r2SCAN run on La2Zn2AsSbO2 [P4mm] finished: theoretical E_gap = 0.5 eV
r2SCAN run on LiAuSn [P6_3/mmc] finished: theoretical density = 9.200 g/cm^3, mean distance to the closest neighbouring atom = 2.824 angstrom, lattice parameter a = 4.698 angstrom, lattice constant c = 6.093 angstrom, mean distance between the lithium site and the 12 closest atoms = 3.100 angstrom [experiment: a = 4.671, c = 6.037 Å (diffraction)]
PET-OMat-S (machine-learned potential) run on Mo2AlRh [Pmm2] finished: volume = 15 Å^3/atom
HSE06 run on Na3ScO3 [Pm-3m] finished: conduction-band effective mass = 0.45 m_0
PBEsol run on Ag2B2SeTe3 [C2], +1.5% biaxial strain in the (001) plane (remark: without LO-TO splitting) finished: highest phonon wavenumber at q = 0 (without LO–TO splitting) = 543 cm-1
PBEsol run on MgCd2Zn2Se5 [Imm2] finished: lowest zone-center optical phonon frequency (negative if imaginary) = 34.28 cm-1
r2SCAN run on Sc3GaN4 [Cmmm], -1.5% biaxial strain in the (010) plane finished: lowest zone-center optical phonon frequency (negative if imaginary) = 47.13 cm-1
PBEsol run on MgAg2Al2 [C2/m] finished: Debye temperature (elastic) = 271.7 K
HSE12 run on Nb2Pt [I4/mcm] finished: theoretical E_gap = 0.0 eV [experiment: Nb2Pt (P42/mnm): band gap 0 eV (a metal, no gap)]
revPBE0 run on CdZn3Se2Te2 [Cm], +2.4% biaxial strain in the (001) plane finished: theoretical smallest direct gap = 2.077 eV
PBEsol+DMFT run on VW2 [C2/m] finished: largest lasting magnetic moment of any d shell in the paramagnetic regime = 0.116 μ_B, largest instantaneous d-shell magnetic moment = 1.799 μ_B, quasiparticle mass enhancement 1/Z = 1.105
r²SCAN+rVV10 run on TiNiGe [Pnma], +1.5% biaxial strain in the (001) plane finished: theoretical E_gap = 0.0 eV
EAM (force field) run on WPd2Ag [P4/mmm], +0.75% biaxial strain in the (001) plane finished: volume = 16 Å^3/atom
HSE06 run on Mg3ZnSe3Te [Pm] finished: theoretical E_gap = 2.8 eV
PET-OMat-S (machine-learned potential) run on RhPdO2 [R-3m] (remark: without LO-TO splitting) finished: highest phonon wavenumber at q = 0 (without LO–TO splitting) = 641 cm-1 [experiment: highest zone-centre phonon 664 cm⁻¹ (delafossite, A1g, highest of Raman-active modes only, Raman scattering)]
optB88-vdW run on BaPdGe3 [I4mm], at 2 GPa (remark: without LO-TO splitting) finished: highest phonon wavenumber at q = 0 (without LO–TO splitting) = 190 cm-1